Simulation summary

Task: estimate the MACE-MPA-0 (machine-learned potential) result for Cd$_{4}$Zn$_{2}$Se$_{2}$Te$_{3}$S (space group P1) (+2% biaxial strain in the (100) plane, other dimensions held) (remark: without LO-TO splitting).
Answer: top zone-centre optical mode 236 1/cm

Q: What does PBEsol give for La6As2SbBi3 (space group C2/m) (at 1.5 GPa) (remark: without LO-TO splitting)?
A: The top zone-centre optical mode is 154 1/cm.

Task: estimate the r2SCAN result for Nb$_{2}$Ni$_{3}$Co (space group R-3m) (at 2.5 GPa) (remark: without LO-TO splitting).
Answer: top zone-centre optical mode 397 1/cm

Task: estimate the EAM (force field) result for AuAgCu2 (space group I4/mmm) (remark: without LO-TO splitting).
Answer: top zone-centre optical mode 208 1/cm

Task: estimate the r2SCAN result for SrMo$_{2}$Si$_{2}$C (space group P4/mmm) (+1.2% shear strain between [100] and [001]) (remark: without LO-TO splitting).
Answer: top zone-centre optical mode 541 1/cm

Task: estimate the PBEsol result for MgCdGe$_{2}$P$_{3}$As (space group P1) (+4.5% uniaxial strain along [010]) (remark: without LO-TO splitting).
Answer: top zone-centre optical mode 366 1/cm

Q: What does SevenNet-l3i5+D3(BJ) (machine-learned potential) give for NO$_{2}$ (space group P-1) (at 8 GPa) (remark: without LO-TO splitting)?
A: The top zone-centre optical mode is 1893 1/cm.
In the lab, NO2 (Im-3) at ambient pressure shows a highest zone-centre phonon of 1724 cm⁻¹ (Raman).

Task: estimate the r2SCAN result for LaCu$_{2}$BiO$_{2}$Se$_{2}$ (space group P4mm) (remark: without LO-TO splitting).
Answer: top zone-centre optical mode 429 1/cm

Q: What does HSE06 give for SrVF$_{6}$ (space group R-3m) (on the lattice of BaVF6) (remark: without LO-TO splitting)?
A: The top zone-centre optical mode is 613 1/cm.

Q: What does PBEsol give for Bi$_{4}$Te$_{3}$O$_{4}$ (space group Amm2) (on the lattice of Bi4Se3O4) (remark: without LO-TO splitting)?
A: The top zone-centre optical mode is 422 1/cm.

Task: estimate the rVV10 result for ICl3 (space group P-1) (at 4 GPa) (remark: without LO-TO splitting).
Answer: top zone-centre optical mode 332 1/cm

Task: estimate the PBEsol result for BaIr2Co (space group R3m) (remark: without LO-TO splitting).
Answer: top zone-centre optical mode 237 1/cm

Q: What does LDA give for SrCu$_{2}$Se$_{2}$ (space group P-3m1) (remark: without LO-TO splitting)?
A: The top zone-centre optical mode is 197 1/cm.

Task: estimate the r2SCAN result for Pt5Au (space group P4/mmm) (+2.4% biaxial strain in the (001) plane) (remark: without LO-TO splitting).
Answer: top zone-centre optical mode 183 1/cm

Q: What does MACE-MPA-0 (machine-learned potential) give for TlTeS (space group Cmcm) (at 4.5 GPa) (remark: without LO-TO splitting)?
A: The top zone-centre optical mode is 183 1/cm.

Q: What does r2SCAN give for BrCa₂IO (space group C2/m, No. 12) (remark: without LO-TO splitting)?
A: The top zone-centre optical mode is 513 1/cm.